Simulation summary

At the r2SCAN+rVV10 level, OsBr5 (P-1) shows a largest spin moment within a sphere of 1.44 μB. According to r2SCAN+U, manganese pyrovanadate (Mn$_2$V$_2$O$_7$) (P2$_1$/c) has a largest spin moment within a sphere of 4.15 μB and a best other order less best altermagnet of -13 meV per magnetic atom. Experiment gives Mn2V2O7 (alpha, triclinic, P-1) an ordered moment of 5.19 μB (single crystal, for Mn, 4 K, single-crystal neutron diffraction refinement). According to DFT (r2SCAN), tetragonal gadolinium disilicide has a largest spin moment within a sphere of 7.08 μB. According to r2SCAN+U, AgMnO$_2$ (Cmcm) has a largest spin moment within a sphere of 3.35 μB and a best other order less best altermagnet of -7.9 meV per magnetic atom. According to DFT (r2SCAN), Sc$_6$AlSi$_2$ (Immm) has a largest spin moment within a sphere of 0.16 μB. At the DFT (r2SCAN) level, V$_{13}$Al$_3$ (Amm2) shows a largest spin moment within a sphere of 1.62 μB. At the DFT (r2SCAN) level, TlNiNpS3 (P21/m) shows a largest spin moment within a sphere of 3.19 μB. According to r2SCAN+rVV10, Sr$_2$(O$_2$)Br$_3$ (C2/m) has a largest spin moment within a sphere of 0.32 μB. At the DFT (r2SCAN) level, cerium oxyselenide (Ce$_2$O$_2$Se) (P$\bar{3}$m1) shows a largest spin moment within a sphere of 0.90 μB. According to r2SCAN+U+rVV10, K2MnSnCl6 (P-1) has a largest spin moment within a sphere of 4.47 μB. At the DFT (r2SCAN) level, GdCoC (P4$_2$/mmc) shows a largest spin moment within a sphere of 6.95 μB and a best other order less best altermagnet of -63 meV per magnetic atom. At the DFT (r2SCAN) level, Y$_2$FeGa$_8$ (P4/mmm) shows a largest spin moment within a sphere of 2.05 μB. According to DFT (r2SCAN), SrMn3As3 (P63/m) has a largest spin moment within a sphere of 3.41 μB. According to DFT (r2SCAN), MoCr$_2$PtN (P4/mmm) has a largest spin moment within a sphere of 2.19 μB, a mean spin splitting in the top 1 eV of filled states of 0.205 eV, a mean spin splitting in the bottom 1 eV of empty states of 0.23 eV, a largest spin polarisation of a current of 10 % and a best other order less best altermagnet of 46 meV per magnetic atom. According to r2SCAN+rVV10, Rb$_2$ScPuS$_4$ (P2/m) has a largest spin moment within a sphere of 4.69 μB. At the DFT (r2SCAN) level, ScFe$_4$Si$_2$ (Pnnm) shows a largest spin moment within a sphere of 2.43 μB and a best other order less best altermagnet of -44 meV per magnetic atom.